Compound & Space group & System & Theory & Remark & Result & experimental value \\
\hline
CdAl4As4Se & R3m & (11-20) surface, 8.1 Å film & r²SCAN & - & electron affinity χ 4.0 eV & - \\
Ba4TeI4 & C2/m & (010) surface, 4.9 Å film & WC & - & electron work function 1.7 eV & - \\
SrZnIn2Sn & I4mm & - & optB88-vdW & doubtful: it includes the strain energy of another functional's geometry & ΔH_f -0.3 eV per atom & - \\
BiAt & C2/m & bismuth-site phosphorus (5-fold site), 1 in every 12 substituted & rVV10 & - & substitutional energy 1.3 eV & - \\
Sc5InN6 & Pmmm & neutral vacancy on the nitrogen sublattice (site 1 of 4), periodic cell with 24 atoms & HSE06 & - & calculated maximum gap around the Fermi energy 0.715 eV; calculated energy of the lowest unoccupied state relative to the highest occupied state 0.000 eV & - \\
ordered Zr0.5Ti0.5Pd(110) & P4/mmm & 10.8 Å slab & HSEsol & - & calculated E_gap 0.0 eV & - \\
Li2RaSnSe4 & I-42m & - & MS-PBEl & - & electron band mass 0.52 m_e & - \\
PbNb2V2O11 & R-3m & - & PBEsol & - & electron band mass 0.81 m_e & - \\
La8SbP3Te4 & R-3m & neutral antisite antimony on the tellurium sublattice (site 2 of 2), periodic cell with 32 atoms & r²SCAN & - & D(E) averaged from about 0.4 eV below to about 0.4 eV above E_F 0.402 states/eV per atom & - \\
thortveitite-type Sc2Ge2O7 & - & germanium-site rhenium, 1 in every 6 substituted & r2SCAN+D3(BJ) & - & calculated maximum gap around the Fermi energy 3.006 eV; calculated energy of the lowest unoccupied state relative to the highest occupied state 0.972 eV & - \\
Pd2ZnIn & P4/mmm & Mg substituting for In, 1 in 8 & SevenNet-l3i5 (machine-learned potential) & - & substitutional energy -0.8 eV & - \\
FrCdI3(110) & C2/m & 17.4 Å slab & MS1 & - & valence band maximum below the vacuum level 6.3 eV & - \\
CsCl-type MgTb & - & magnesium-site manganese, doped with 25% manganese & PBEsol+SOC & - & D(E) averaged from about 0.4 eV below to about 0.4 eV above E_F 3.559 states/eV per atom; total magnetic moment per cell 26.92 μ_B; highest spin moment of any atom 5.638 μ_B; largest single-atom μ_orb (magnitude) 1.734 μ_B & - \\
HfSn3S8 & R-3m & - & r²SCAN & - & V/N 24 Å³/atom & - \\
Rb2N3I & P4/mbm & iodine-site selenium, 1 in every 8 substituted & HSE06 & doubtful & highest spin moment of any atom 0.863 μ_B & - \\
Pu2O3 & P-3m1 & - & r²SCAN & - & highest spin moment of any atom 4.328 μ_B & ordered moment = 0.6 μB (for Pu, below 19 K, by neutron diffraction, on a polycrystal) \\
Sc3Ru2Al(101) & P4/mmm & 9.2 Å slab & r2SCAN+SOC & - & D(E) averaged from about 0.2 eV below to about 0.2 eV above E_F 0.694 states/eV per atom & - \\
Fe2IrAl3 & P4/mmm & - & PBEsol+DMFT & - & highest long-lived on-site d-electron moment in the paramagnetic (PM) phase 0.502 μ_B; largest instantaneous d-electron local moment 1.690 μ_B; quasiparticle mass renormalisation 1.609 & - \\
Fe2Co3Ga(10-10) & P-3m1 & 6.9 Å slab & r²SCAN & - & electron work function 4.4 eV & - \\
Pd7Au & Fm-3m & palladium-site nickel (next to 2 Au and 10 Pd), 1 in every 28 substituted & rev-vdW-DF2 & doubtful & total magnetic moment per cell 5.402 μ_B & - \\
La2Pt3Sn & P63/mmc & neutral Pt-on-Sn antisite, 36-atom cell & HSE06 & - & D(E) averaged from about 0.4 eV below to about 0.4 eV above E_F 0.546 states/eV per atom & - \\
Ti3Se4 & P63/m & titanium-site niobium, 1 in every 12 substituted & PET-OMat-S (machine-learned potential) & - & substitutional energy 0.9 eV & - \\
Cs2Hg3Sn2S8 & P-1 & mercury-site aluminum (3-fold site), 1 in every 6 substituted & HSE06 & - & calculated maximum gap around the Fermi energy 2.297 eV; calculated energy of the lowest unoccupied state relative to the highest occupied state 0.000 eV & - \\
ordered Sn0.375Ge0.375Si0.25 & Pm & tin-site antimony (next to 3 Ge and 1 Sn), 1 in every 12 substituted & r2SCAN+SOC & doubtful & D(E) averaged from about 0.4 eV below to about 0.4 eV above E_F 0.152 states/eV per atom & - \\
WMoSTe3 & Pm & tellurium-site bromine (site 3 of 6), 1 in every 12 substituted & r²SCAN & - & D(E) averaged from about 0.4 eV below to about 0.4 eV above E_F 0.301 states/eV per atom & - \\
SrMg3SnN4 & Cm & neutral Mg vacancy (site 3 of 3), 27-atom cell & HSE06 & - & calculated energy of the lowest unoccupied state relative to the highest occupied state 0.221 eV; total magnetic moment per cell 2 μ_B; highest spin moment of any atom 0.556 μ_B & - \\
ordered GaP0.25As0.75 & Cm & - & r²SCAN & - & unit-cell parameter a 26.01 Å; b lattice parameter 3.968 Å; unit-cell parameter c 6.874 Å & - \\
Hf2VC3(110) & I4/mmm & 9.0 Å slab & LDA & - & calculated E_gap 0.0 eV & - \\
WIrRh3Ni3 & P-4m2 & - & r2SCAN+rVV10 & - & V/N 13 Å³/atom & - \\
Ga3Al3As5Sb & Pm & neutral Al vacancy (site 2 of 3), 24-atom cell, from the pure elements & PBEsol & doubtful & E_f 2.3 eV & - \\
CdSnAsSb & Cc & cadmium-site silver, 1 in every 8 substituted & r²SCAN & - & calculated energy of the lowest unoccupied state relative to the highest occupied state 0.000 eV & - \\
PbSn2ZnSe2S2 & P1 & - & PBEsol & - & nearest-neighbor distance averaged over Se atoms 2.444 Å & - \\